Computed values

| formula | space group | system | expt. | theory | remark | result |
|---|---|---|---|---|---|---|
| Ba₂Mg₂SiGe | Pmc2₁ | - | - | r2SCAN | - | heat of formation -0.5 eV per atom |
| NiAs-type zirconium monotelluride | P6₃/mmc | - | - | r2SCAN | - | heat of formation -1.0 eV per atom |
| TiSiC2 | P63mc | +1.5% uniaxial strain along [11-20], other dimensions held | - | LDA | - | computed bandgap energy 1.1 eV |
| BiNi2GaO6 | R3 | -1.2% biaxial strain in the (11-20) plane | - | PBEsol | - | electronic density of states near the Fermi level (within about 0.2 eV) 0.335 states/eV per atom; spin polarisation in the vicinity of the Fermi level -30.00 %; maximum site-projected spin moment 1.143 Bohr magnetons; energy difference ΔE with respect to the unstrained lattice 2.230 meV per atom; mean in-plane normal stress in the tension-positive convention -2.794 GPa |
| potassium peroxide | Cmce | -1.5% uniaxial strain along [100] | unstrained KO (Cmce): volume = 19.10 Å³/atom (diffraction) | HSE06 | - | volume 19 A^3/atom |
| Ca2Ga2O5 | Ima2 | - | - | GW (G₀W₀@HSE06) | - | computed bandgap energy 4.8 eV |
| Ta₂MoFe intermetallic | Fm3̄m | - | - | RPA@r2SCAN | - | heat of formation -0.2 eV per atom |
| calcium hafnate | P6₃/mmc | - | - | HSE06 | - | computed bandgap energy 5.2 eV |
| NbMo2Ru3 | P-6m2 | - | - | SevenNet-0 (machine-learned potential) | without LO-TO splitting | ω_max(Γ) 205 1/cm |
| CaAl₂Se₂S₂ | P4̄ | - | - | PBEsol | - | volume 24 A^3/atom |
| Ti₃GeN₂ | P6₃/mmc | -1.5% biaxial strain in the (11-20) plane | - | PBEsol | - | volume 11 A^3/atom |
| NbW₅Mo₂ intermetallic | I4/mmm | - | - | HSE06 | - | computed bandgap energy 0.0 eV |
| Pd₂Pb₃ intermetallic | P6₃/mmc | - | - | HSE06 | - | heat of formation -0.3 eV per atom |
| NiCo₃Al₄ intermetallic | P4/mmm | - | - | vdW-DF3-opt1 | - | volume 11 A^3/atom |
| Zn4SiGe3O12 | Cm | +2% biaxial strain in the (010) plane | - | r2SCAN | - | energy difference ΔE with respect to the unstrained lattice 2.609 meV per atom; mean in-plane normal stress in the tension-positive convention 1.811 GPa |
| CoPt5Zn4 | P4/mmm | -0.5% biaxial strain in the (001) plane | - | r2SCAN | - | net magnetization 0.3 μB/atom |
| NiIr2Se4 | C2/m | -1.6% uniaxial strain along [001] | - | EV93 | - | electronic density of states near the Fermi level (within about 0.2 eV) 0.750 states/eV per atom |
| BaMgO2 | P4/mmm | - | - | MACE-MPA-0 (machine-learned potential) | - | heat of formation -2.1 eV per atom |
| cobalt copper indium antimonide CoCuInSb | P2/m | on the lattice of CoAuInSb | - | r2SCAN | - | mean nearest-neighbour (NN) spacing 2.653 Å; ⟨d⟩ from the Cu site to its 8 NNs 2.732 Å |
| TaIr intermetallic | Pnma | - | - | LDA | doubtful: it includes the strain energy of another functional's geometry | heat of formation -0.5 eV per atom |
| WRhCoCu intermetallic | F4̄3m | - | - | r2SCAN-L | - | electronic density of states near the Fermi level (within about 0.2 eV) 0.610 states/eV per atom; average Fermi velocity 2.363 10⁵ m/s; spin polarisation in the vicinity of the Fermi level 78.05 %; maximum site-projected spin moment 1.070 Bohr magnetons |
| Ti₂V₂Si₄As₃P | I4mm | - | - | PET-OMat-S (machine-learned potential) | - | elastic stiffness constant C44 86.97 GPa; Hill-averaged Poisson ratio 0.221; polycrystalline longitudinal sound velocity 7.151 km/s; transverse elastic wave velocity in the polycrystal 4.281 km/s; Debye temperature (elastic) 572.6 K |
| Al₄ZrGeO₁₀ | Amm2 | - | - | AM05 | doubtful | harmonic average of the effective mass of holes over crystal directions 1.364 m₀ |
| C₃₄H₂₄Te₂ | C2/c | - | - | r2SCAN+D3(BJ) | - | harmonic average of the effective mass of holes over crystal directions 1.114 m₀ |